Computed values

- tetragonal Na4BaS2I2 in P4/mmm: SCAN (remark: doubtful: it includes the strain energy of another functional's geometry) enthalpy of formation -1.53 eV atom⁻¹
- tetragonal ZrMoTe8 in P422: hybrid DFT (HSE06) theoretical Eg 0.00 eV
- HfC in P63mc, started as P63mc (form 1): DFT-PBEsol (remark: doubtful: it includes the strain energy of another functional's geometry) enthalpy of formation -0.35 eV atom⁻¹ [experimental value: HfC (Fm-3m): formation enthalpy = -52.3 kcal/mol, or -1.13 eV/atom (298 K)]
- Ta5Nb3C8 in R-3m: MACE-MPA-0 (machine-learned potential) polycrystalline shear modulus in the Voigt-Reuss-Hill approximation 202.5 GPa, polycrystalline Young's modulus (Hill) 512.7 GPa, elastic stiffness coefficient c11 622.6 GPa, elastic stiffness coefficient c12 217.7 GPa, elastic stiffness coefficient c13 253.1 GPa, elastic stiffness coefficient c33 591.2 GPa
- tetragonal YPtGa3 in I-4m2: WC enthalpy of formation -0.73 eV atom⁻¹
- tetragonal Pb2GaNbO6 in P4/mmm, (100) plane strained biaxially by -0.5%: HSE06@PBE theoretical Eg 2.66 eV
- KF in Fm-3m: HSE03 theoretical Eg 8.51 eV [experimental value: band gap = 10.9 eV]
- rock-salt strontium sulfide: HSE06@PBE theoretical Eg 3.55 eV [experimental value: band gap = 4.1 eV]
- hexagonal MoRe6Co in P-6m2, (11-20) plane strained biaxially by +2%: DFT-PBE (remark: doubtful: the average over energy may be far from the value at the Fermi level itself, and can even change the other way) DOS within ~0.2 eV of EF 0.894 states/eV per atom
- monoclinic MgVCrO4 in C2/c: PBE+U highest spin moment of any atom 2.920 μ_B
- Nb2IrCo5 in Amm2: DFT-PBEsol cell volume per atom 12.2 Å³/atom
- RuRh2CoAl4 in P4mm, -2.25% biaxial strain in the (001) plane: DFT-PBEsol a 2.876 Å, lattice constant c 11.94 Å, mass density 7.961 g/cc, average nearest-neighbor distance 2.504 Å, smallest first-neighbour distance of cobalt 2.445 Å, distance from cobalt to the furthest atom in its first coordination sphere 2.485 Å
- monoclinic Hf2ZrTiSi4 in Pm: PET-MAD-S 1.6 (machine-learned potential) enthalpy of formation -0.86 eV atom⁻¹
- orthorhombic CdCu3S4 in Amm2: PW91 cell volume per atom 20.7 Å³/atom
- cinnabar-type mercury telluride: LDA+SOC polycrystalline shear modulus in the Voigt-Reuss-Hill approximation 17.78 GPa, polycrystalline Young's modulus (Hill) 46.15 GPa, elastic stiffness coefficient c11 56.88 GPa, elastic stiffness coefficient c12 20.34 GPa, elastic stiffness coefficient c13 31.54 GPa, elastic stiffness coefficient c33 66.02 GPa [experimental value: HgTe (F-43m): shear modulus = 14.6 GPa (290 K, Hill average from single-crystal stiffnesses), Young's modulus = 39.4 GPa (290 K, Hill average from single-crystal stiffnesses)]
- rhombohedral RuMn3S8 in R-3: DFT-PBEsol cell volume per atom 13.7 Å³/atom